Computed values

With r2SCAN, we obtain for a neutral Zr monovacancy in CaZrAu2Ga2 (space group P-6m2) (Zr-rich) a defect formation energy of 2.32 eV.
With HSE06, we obtain for MgFeGaO4 (space group Imma) an energy of formation of -2.13 eV per atom.
Calculations on Nb5Se2S2 (space group C2/m) with r2SCAN yield an elongation of the equilibrium shape of 1.47, a flatness of the equilibrium shape of 1.057, a share of the equilibrium shape on its main form of face of 23 %, a mean surface energy of the equilibrium shape of 0.93 J/m², a formation energy of a 5 nm particle of -0.776 eV per atom and a sphericity of the equilibrium shape of 0.90.
With r2SCAN+rVV10, we obtain for O3-NaCoO2 (space group R-3m) an energy of formation of -1.65 eV per atom.
With r2SCAN, we obtain for a dilute Cu impurity in MoZn7 (space group Fm-3m) a heat of solution of Cu of -0.24 eV, a heat of solution of Cu at saturation of 0.14 eV, a change of volume by one atom of Cu of -3.4 Å³ and an excess of the heat at saturation over that from the element of 0.38 eV.
Calculations on Gd2Rh2Pb (space group Immm) with r2SCAN+rVV10 yield a volume of 21.8 Å³ per atom.
With r2SCAN+rVV10, we obtain for KTlGeTe5(110) surface (space group I4/mcm) a surface energy of 0.29 J/m².
With r2SCAN+rVV10, we obtain for A15 Ta a volume of 18.3 Å³ per atom. In the lab, Ta (P-421m) shows a volume of 18.41 Å³/atom (diffraction).
With r2SCAN, we obtain for BaBeSiO4 (space group P63) (no spin) a density of 4.35 g/cm³ and a cohesive energy of 6.29 eV/atom.
Calculations on the (001) surface of Ti2NbTl (space group Cmcm) with r2SCAN yield an adsorption energy of whole H2O in r2SCAN of -0.90 eV.
With r2SCAN, we obtain for Hf3TaGa2(101) surface (space group Fmm2) a surface energy of 2.21 J/m².
Calculations on interstitial N in Zr6ON (space group R32) with r2SCAN yield a binding energy of one added N atom of 3.86 eV, a volume that one added N atom takes up of 0.2 Å³ and a change of the cell's net moment with one N atom added of 0.00 μB.
Calculations on HfSnO4 (space group I41/a) with r2SCAN+rVV10 yield an energy of formation of -2.83 eV per atom.
Calculations on L12 Pt3In (space group Pm-3m) with r2SCAN+rVV10 yield a density of 18.19 g/cm³, an energy above competing phases of -40 meV/atom, a cohesive energy of 5.69 eV/atom and a states at Fermi level of 0.76 per eV per atom. As measured, it has a density of 18.33 g/cm³ (yixunite).
With r2SCAN, we obtain for PbOs2O6 (space group P-31m) a shear modulus of 43 GPa and a Young's modulus of 113 GPa.
With r2SCAN, we obtain for SrLaPt8B2 (space group P6/mmm) an energy of formation of -0.82 eV per atom.
Calculations on Ca2ZrTiGe2O10 (space group P-1) with G0W0 from r2SCAN (with r2SCAN's spin-orbit coupling added) yield a calculated least direct gap by G0W0 with spin-orbit coupling of 5.66 eV and a calculated excess of the least direct gap over the band gap by G0W0 with spin-orbit coupling of 0.10 eV.
With r2SCAN+U, we obtain for CrGe2O6 (space group P42/mnm) a density of 5.78 g/cm³.
With r2SCAN+rVV10, we obtain for PtSnSe(100) surface (space group P213) an ionization potential of 5.22 eV.
With HSE06, we obtain for Zn2SnGeN4 (space group Pc) a calculated least direct gap of 2.18 eV.
Calculations on the (10-10) surface of NbMn2 (space group P63/mmc) with r2SCAN yield a surface energy of 2.24 J/m².
Calculations on PrIrI (space group P-3m1) with r2SCAN+D4 yield an exfoliation energy of 10.5 meV/Å² and an exfoliation energy without the dispersion term of 2.4 meV/Å².
Calculations on cristobalite-type BAsO4 with HSE06 yield a calculated least direct gap of 7.26 eV and a calculated band gap with spin-orbit coupling of 6.83 eV.
With r2SCAN, we obtain for La3GdO6 (space group Ia-3) a volume of 17.8 Å³ per atom.
With r2SCAN, we obtain for the (01-12) surface of Sc17HfB36 (space group R-3m) a surface energy of 2.47 J/m².
Calculations on KNaCdO2 (space group C2/m) with r2SCAN yield a net moment of 0.00 μB per atom.
With r2SCAN, we obtain for InAl3N4 (space group Cm) a volume of 11.6 Å³ per atom.
Calculations on NaBaRhH6 (space group F-43m) with r2SCAN yield a volume of 13.1 Å³ per atom.
Calculations on TlCu7Ge8O8N8 (space group Cm) with r2SCANh yield a calculated band gap with spin-orbit coupling of 2.32 eV and a density of 5.59 g/cm³.
With HSE06, we obtain for Be15CdGe16P32 (space group P-4) a net moment of 0.00 μB per atom.
With the study of adsorption in HSE06 (starting from r2SCAN's structures), we obtain for Pr2NbSbO8(100) surface (space group I-4m2) an adsorption energy of OH by HSE06 of 2.20 eV.
Calculations on the (11-22) surface of AuCd3 (space group P63cm) with r2SCAN+rVV10 yield a surface energy of 0.89 J/m².